Simulation summary

Al₉Y₂La in C2/m, neutral Al vacancy defect (site 3 of 3), vs. pure elements, 36 atoms/cell by DFT (r2SCAN) -> formation energy 1.47 eV
Fe4CoSi, (101) film, about 11 Å thick (on the ordered crystal's own axes), with Mn for the outermost Fe by DFT (r2SCAN) -> work function 3.82 eV
WNiO₄ in P2₁/c by PET-OMat-S (machine-learned potential) (remark: without LO-TO splitting) -> highest zone-center phonon 869 cm⁻¹; vs experiment: WNiO4 (monoclinic wolframite, P2/c): highest zone-centre phonon = 892 cm⁻¹ (single crystal, 300 K, polarized Raman scattering)
CuBC₄N₄ in P4̄3m, Re replacing Cu, substituted fraction x = 1/4 by DFT (r2SCAN) -> substitution energy 3.95 eV
AgAuSn2 in Pnnm by DFT (r2SCAN) -> volume 23.0 Å³ per atom
MnVFe16Pd6 in Fmmm by DFT (r2SCAN) (remark: doubtful: it includes the strain energy of another functional's geometry) -> formation energy 0.01 eV per atom
HgAgSI(010) in P2₁2₁2₁, 11.3 Å thin film by PET-OMat-S (machine-learned potential) -> surface energy 0.06 J/m²
PdNb₅Se₈ in Pm, far configuration by PET-OMat-S (machine-learned potential) -> interaction energy of the pair (negative for attraction) -0.002 eV
GaZn₅Ca₆(010) in Cmmm, 22.9 Å thin film by r2SCAN+SOC -> density of states within about 0.2 eV of the Fermi level 0.631 states/eV per atom
Mo₂W₂TiTa in I4/mmm by DFT (PBEsol) -> volume 15.7 Å³ per atom
Cu₂BeSiS₄ in I4̄2m, Pb replacing Cu, substituted fraction x = 1/10 by DFT (r2SCAN) (remark: doubtful) -> net spin moment of the cell 0.188 μB, largest spin moment on one atom 0.020 μB
Cd2Hg2SSe3 in R3m, Te substituting for Se (next to 3 Cd and 1 Hg), 1 in 12 by r2SCAN+D3(BJ) (remark: doubtful: it includes the strain energy of another functional's geometry) -> substitution energy 0.47 eV